{"formula": "glaserite-type K3NaCr2O8", "case": "pressurized to 4.5 GPa", "experimental value": "K3NaCr2O8 (P-3m1) at ambient pressure: volume = 15.96 Å³/atom (diffraction)", "xc": "PET-OMat-S (machine-learned potential)", "volume [Å³/atom]": 14.8}
{"formula": "Na4MnN2S", "sg": "P4/mmm", "case": "pressurized to 6 GPa", "xc": "r²SCAN", "volume [Å³/atom]": 13.9}
{"formula": "cubic LiI", "case": "pressurized to 1 GPa", "experimental value": "LiI (B1, Fm-3m) at ambient pressure: density = 4.06 g/cm³; LiI (rock salt, Fm-3m) at ambient pressure: a = 6.01 Å", "xc": "GGA-PBE", "lattice constant a [Å]": 5.931, "density [g/cm³]": 4.261, "mean distance to the nearest neighbour [Å]": 2.965, "shortest distance from I to its first shell of neighbours [Å]": 2.965, "longest distance from I to its first shell of neighbours [Å]": 2.965, "change in volume [%]": -4.417}
{"formula": "PtNi5", "sg": "P2/m", "xc": "GGA-PBE", "net magnetic moment [μB/atom]": 0.59}
{"formula": "chalcopyrite CuGaSe2", "sg": "I-42d", "case": "-0.8% biaxial strain in the (001) plane", "xc": "GGA-PBEsol", "strain normal to the (001) plane [%]": 0.979}
{"formula": "Hf2Ti3N5", "sg": "R-3m", "case": "+1.6% strain applied along the [0001] axis", "xc": "GGA-PBEsol", "lattice constant a [Å]": 3.053, "lattice constant c [Å]": 37.97, "density [g/cm³]": 9.277, "mean distance to the nearest neighbour [Å]": 2.161, "shortest distance from Hf to its first shell of neighbours [Å]": 2.209, "longest distance from Hf to its first shell of neighbours [Å]": 2.226}
{"formula": "GaAlPSb", "sg": "R3m", "xc": "PW91", "remark": "doubtful", "density of states within about 0.2 eV of the Fermi level [states/eV per atom]": 0.033}
{"formula": "Ca2SnGeF8", "sg": "P4mm", "xc": "GW (G0W0@PBEsol)", "calculated band gap [eV]": 5.82}
{"formula": "SrPCl", "sg": "I4mm", "xc": "PET-OMat-S (machine-learned potential)", "lowest optical phonon at the zone centre (negative if imaginary) [cm⁻¹]": -92.73}
{"formula": "Ta3NbO10", "sg": "Amm2", "xc": "PET-MAD-S 1.6 (machine-learned potential)", "remark": "without LO-TO splitting", "highest zone-center phonon frequency [cm-1]": 999}
{"formula": "Zn4Te2SSe", "sg": "C2", "case": "atomic ordering with C2 symmetry", "xc": "Stillinger-Weber (force field)", "shear modulus (Hill average) [GPa]": 32.87, "Young's modulus (Hill average) [GPa]": 86.99, "highest zone-centre vibration of the computed cell [cm⁻¹]": 417.4, "energy relative to the Amm2 order [meV/atom]": -1.398, "Poisson's ratio (Hill average)": 0.324, "longitudinal speed of sound in a polycrystal [km/s]": 4.908}
{"formula": "HfMoN2", "sg": "Pnnm", "case": "-0.5% uniaxial strain along [010]", "xc": "GGA-PBEsol", "volume [Å³/atom]": 10.7}
{"formula": "CsBiF6", "sg": "R-3", "case": "shear strain of +3.6% between the [1-100] and [0001] directions", "xc": "GGA-PBE", "mean distance to the nearest neighbour [Å]": 2.182, "shortest distance from Cs to its first shell of neighbours [Å]": 3.176, "longest distance from Cs to its first shell of neighbours [Å]": 3.458}
{"formula": "IrPtSi2", "sg": "P21/m", "xc": "DFT-LDA", "volume [Å³/atom]": 14.3}
{"formula": "Cr3Hf2ZrN6", "sg": "Amm2", "case": "+4.5% shear strain between [010] and [100]", "xc": "PET-OMat-S (machine-learned potential)", "energy relative to the unstrained cell [meV/atom]": 7.498, "shear stress [GPa]": 5.091}
{"formula": "Re3CuZn4", "sg": "Im-3m", "xc": "GGA-PBE", "density [g/cm³]": 13.14, "mean distance to the nearest neighbour [Å]": 2.627, "lattice constant a [Å]": 6.068, "mean distance from the Re site to its 8 nearest neighbours [Å]": 2.627}
{"formula": "WMoC2", "sg": "Pmm2", "case": "+0.8% uniaxial strain along [010]", "xc": "SevenNet-0 (machine-learned potential)", "energy relative to the unstrained cell [meV/atom]": 0.658, "uniaxial stress, positive in tension [GPa]": 2.483}
{"formula": "ScLuIn2O6", "sg": "P-3m1", "xc": "WC", "mean electron effective mass [m_e]": 0.28}
{"formula": "Sc2Bi2S3", "sg": "R-3m", "xc": "PBE+D3(BJ)", "calculated band gap [eV]": 0.00}
{"formula": "SrCa3F8", "sg": "Pm-3m", "case": "+3% [111] uniaxial strain, lateral dimensions fixed", "xc": "MACE-MPA-0 (machine-learned potential)", "energy relative to the unstrained cell [meV/atom]": 4.149, "uniaxial stress, positive in tension [GPa]": 2.877}
{"formula": "PbSe", "case": "atomically thin sheet, ε_biax = +2% in plane", "xc": "PW91", "hole mass (harmonic mean over directions) [m_e]": 0.157, "energy relative to the unstrained cell [meV/atom]": 8.533, "mean in-plane stress, positive in tension [N/m]": 1.341}
{"formula": "stishovite (SiO2)", "sg": "P42/mnm", "case": "pressurized to 5 GPa", "experimental value": "SiO2 (P42/mnm) at ambient pressure: volume = 7.77 Å³/atom (diffraction)", "xc": "revPBE+D3(BJ)", "volume [Å³/atom]": 7.7}
{"formula": "YGaN2", "sg": "I41/amd", "xc": "GGA-PBEsol", "volume [Å³/atom]": 12.3}
{"formula": "Bi2FeAlO6", "sg": "R3", "case": "+2.25% [0001] uniaxial strain, lateral dimensions fixed", "xc": "GGA-PBEsol", "remark": "not the ground state", "largest spin moment on one atom [μB]": 3.949, "energy relative to the unstrained cell [meV/atom]": 2.674, "uniaxial stress, positive in tension [GPa]": 3.650}